[PET-OMat-S (machine-learned potential)] AgSbS2 (Pmmm, No. 47), +0.8% biaxial strain in the (001) plane: strain energy = 0.491 meV atom⁻¹, average in-plane stress (tensile positive) = 0.388 GPa
[PET-MAD-S 1.6 (machine-learned potential)] Cd6S5Se (P3m1, No. 156): elastic stiffness constant C44 = 12.53 GPa
[GGA-PBE] Mn2RhCo (Fm-3m): theoretical Eg = 0.00 eV
[SevenNet-0 (machine-learned potential)] SnS (Pnma, No. 62): atomic volume = 25.7 A^3/atom [expt.: volume = 24.54 Å³/atom (diffraction)]
[GGA-PBEsol] SnSi3C4 (Amm2), +0.8% uniaxial strain along [100]: atomic volume = 11.7 A^3/atom
[r²SCAN] trigonal SbI3, +1% biaxial strain in the (0001) plane: theoretical minimum direct band gap = 2.214 eV [expt.: unstrained SbI3 (R-3): band gap = 2.3 eV]
[GW (G0W0@PBE)] Sr2TiN2Br2 (I4/mmm, No. 139), at 5 GPa: theoretical Eg = 0.90 eV
[HSE] TiO2 (P3221, No. 154), -1.2% biaxial strain in the (11-20) plane: theoretical minimum direct band gap = 5.214 eV [expt.: unstrained TiO2 (anatase, I41/amd): smallest direct gap = 3.98 eV (experiment quoted from earlier work)]
[PBE+U] CdFeTa2O7 (Ima2, No. 46): largest atomic spin magnetic moment = 3.770 μ_B
[GGA-PBEsol] ordered Si0.5Ge0.5 (P-6m2, No. 187), +2% uniaxial strain along [11-20]: strain energy = 3.784 meV atom⁻¹, longitudinal stress in uniaxial tension (+) or compression (−) = 2.897 GPa
[GGA-PBE] CdFeTe2 (P-4m2, No. 115), +2% biaxial strain in the (001) plane: a = 4.554 angstrom, unit-cell edge length c = 6.129 angstrom, calculated density = 5.532 g/cm³, average nearest-neighbor distance = 2.691 angstrom, minimum first-shell coordination distance d_min of Te = 2.631 angstrom, maximum first-shell Te–neighbour separation r_max = 2.870 angstrom
[GW (G0W0@PBEsol)] Cu2InAlO4 (P-3m1, No. 164): theoretical minimum direct band gap = 2.619 eV
[GGA-PBEsol] BaSnO3 (Imma, No. 74), -1.6% uniaxial strain along [001]: theoretical Eg = 0.86 eV [expt.: unstrained BaSnO3 (cubic perovskite, Pm-3m): band gap = 2.99 eV (single crystal, 297 K, indirect, optical transmission)]
[PET-OMat-S (machine-learned potential)] Si4C3Ge (Amm2, No. 38), -1% uniaxial strain along [001]: strain energy = 0.810 meV atom⁻¹, longitudinal stress in uniaxial tension (+) or compression (−) = -2.055 GPa
[r²SCAN+rVV10] Ca2SnGeF8 (P4mm, No. 99): atomic volume = 13.7 A^3/atom
[SevenNet-l3i5 (machine-learned potential)] ScGaO3 (R32, No. 155), on the lattice of ScAlO3: lowest optical-branch frequency at the BZ center (negative for an imaginary mode) = 182.0 cm^-1
[PBE+D3(BJ)] MoReSe4 (P-6m2, No. 187): a = 3.254 angstrom, unit-cell edge length c = 12.63 angstrom, calculated density = 8.573 g/cm³, average nearest-neighbor distance = 2.525 angstrom
[LDA] δ-WN (P-6m2): density of states within about 0.2 eV of the Fermi energy = 0.520 states/eV per atom, ⟨vF⟩ = 6.966 10⁵ m/s
[r²SCANh] ScZnInO4 (R3m, No. 160), +1% biaxial strain in the (0001) plane: theoretical Eg = 3.16 eV
[PET-OMat-S (machine-learned potential)] PtNi3Ge4 (Cmmm, No. 65), at 4 GPa: atomic volume = 13.6 A^3/atom
[PET-OMAD-S (machine-learned potential)] Ga3AlN3P (P3m1): ΔHf = -0.47 eV atom⁻¹
[SevenNet-0 (machine-learned potential)] Na2VNbO6 (Fm-3m, No. 225): lowest optical-branch frequency at the BZ center (negative for an imaginary mode) = -222.6 cm^-1
[RPBE] ordered W0.75Mo0.25O3 (Pmm2, No. 25): theoretical Eg = 0.44 eV
[GGA-PBEsol] BiSb5Se2Te7, 2D sheet: conduction-band effective mass = 0.11 m0
[PET-MAD-S 1.6 (machine-learned potential)] TiZrN2 (P4/mmm), at 4 GPa (remark: without LO-TO splitting): top zone-centre optical mode = 556 cm^-1
[LDA] NiSi (Pmmn, No. 59): lowest optical-branch frequency at the BZ center (negative for an imaginary mode) = 191.9 cm^-1
[SCAN] GaAlN2 (P3m1), P3m1 order with 17% unlike pairs (remark: doubtful: it includes the strain energy of another functional's geometry): ΔHf = -1.09 eV atom⁻¹
[GGA-PBEsol] BaSrHf2O6 (Amm2, No. 38) (remark: doubtful): directional harmonic mean hole mass ⟨1/mh*⟩⁻¹ = 1.262 m0
[PET-MAD-S 1.6 (machine-learned potential)] ordered AlP0.2As0.8 (R3m, No. 160): K0 = 70 GPa
[GGA-PBEsol] HfWO4 (C2/m) (remark: doubtful: it includes the strain energy of another functional's geometry): ΔHf = -2.63 eV atom⁻¹
[vdW-DF2] Mg3CdZn4O8 (Pm, No. 6): theoretical minimum direct band gap = 1.715 eV
[GGA-PBE] ordered Si3.5Ge1.5C2 (R3m, No. 160), -0.75% biaxial strain in the (0001) plane: theoretical Eg = 0.00 eV